First-principles data

1. LaAlSi (P-6m2), lattice parameters set to SrAlSi values: GGA-PBEsol mean Fermi speed 4.245 10⁵ m/s, Drude ħω_p (rms average over x, y and z) 2.685 eV, free-carrier plasma energy in the ab plane 2.776 eV, c-axis Drude plasma frequency 2.492 eV, direction-averaged resistivity scaling figure of merit (ρ_0λ) 37.17 10⁻¹⁶ Ω m², resistivity–mean free path product in the basal plane 35.11 10⁻¹⁶ Ω m²; vs experiment: unstrained LaAlSi (I41md): plasma energy = 1.49 eV (single crystal, 295 K, infrared reflectivity)
2. NiAgCu2 (I4/mmm): PW91 mean Fermi speed 5.860 10⁵ m/s
3. Ti2CuGa (P4/mmm): GGA-PBEsol (remark: doubtful) mean Fermi speed 2.765 10⁵ m/s
4. B2 PdCu (Pm-3m), (001) biaxial strain, ε = -2.4%: GGA-PBEsol mean Fermi speed 3.603 10⁵ m/s, Drude ħω_p (rms average over x, y and z) 5.887 eV, free-carrier plasma energy in the ab plane 5.979 eV, c-axis Drude plasma frequency 5.697 eV, direction-averaged resistivity scaling figure of merit (ρ_0λ) 8.706 10⁻¹⁶ Ω m², resistivity–mean free path product in the basal plane 8.525 10⁻¹⁶ Ω m²
5. B2 cobalt aluminide, +2.25% [110] uniaxial strain, lateral dimensions fixed: BLYP (remark: doubtful) mean Fermi speed 2.697 10⁵ m/s
6. Ti2PtAl (P3m1), lattice parameters set to Ti2CuAl values: GGA-PBE (remark: doubtful) mean Fermi speed 2.643 10⁵ m/s
7. RhCuTi2 (P4/mmm), on the lattice of RhCuAl2: WC (remark: doubtful) mean Fermi speed 2.525 10⁵ m/s
8. L12 TiPd3 (Pm-3m), -1.6% uniaxial strain along [001]: LDA mean Fermi speed 2.639 10⁵ m/s, strain energy E_s 2.227 meV/atom, stress along the uniaxial loading direction (positive for tension) -3.191 GPa
9. ω-titanium, pressurized to 6 GPa: LDA mean Fermi speed 2.594 10⁵ m/s
10. B2 IrAl (Pm-3m): rev-vdW-DF2 mean Fermi speed 4.376 10⁵ m/s, Drude ħω_p (rms average over x, y and z) 4.403 eV, direction-averaged resistivity scaling figure of merit (ρ_0λ) 22.75 10⁻¹⁶ Ω m²
11. TaSbS2 (P-6m2): r²SCAN (remark: doubtful) mean Fermi speed 8.364 10⁵ m/s
12. L12 ScGa3 (Pm-3m), (111) biaxial strain, ε = -2.25%: GGA-PBEsol (remark: doubtful) mean Fermi speed 6.083 10⁵ m/s
13. AuCu3-type YIn3 (Pm-3m), (001) biaxial strain, ε = -1.5%: r²SCAN (remark: doubtful) mean Fermi speed 7.302 10⁵ m/s
14. hcp zirconium: r²SCAN (remark: doubtful) mean Fermi speed 3.432 10⁵ m/s
15. cubic ReO3 (Pm-3m): GGA-PBE mean Fermi speed 8.752 10⁵ m/s
16. TaAl (Pm-3m): r²SCAN+rVV10 (remark: doubtful) mean Fermi speed 4.792 10⁵ m/s
17. RhAl3 (P-6m2): vdW-DF2 (remark: doubtful) mean Fermi speed 5.169 10⁵ m/s
18. AuCu2In (P3m1): rVV10 (remark: doubtful) mean Fermi speed 8.628 10⁵ m/s
19. hcp Sc (P63/mmc): r²SCAN+rVV10 mean Fermi speed 2.380 10⁵ m/s
20. AgAl (P-3m1): GGA-PBEsol (remark: doubtful) mean Fermi speed 7.033 10⁵ m/s
21. NbRu2Ti (Fm-3m): GGA-PBEsol mean Fermi speed 3.170 10⁵ m/s, Voigt–Reuss–Hill shear modulus 73.94 GPa, Young's modulus (Voigt–Reuss–Hill average) 201.6 GPa, second-order elastic constant C11 324.7 GPa, second-order elastic constant C12 206.4 GPa, second-order elastic constant C44 85.83 GPa
22. hcp Re (P63/mmc), -1.5% biaxial strain in the (10-10) plane: LDA+SOC (remark: doubtful) mean Fermi speed 4.889 10⁵ m/s
23. LaZn3 (Pm-3m): GGA-PBEsol (remark: doubtful) mean Fermi speed 3.252 10⁵ m/s
24. Au2SnIn (P3m1): r²SCAN mean Fermi speed 10.31 10⁵ m/s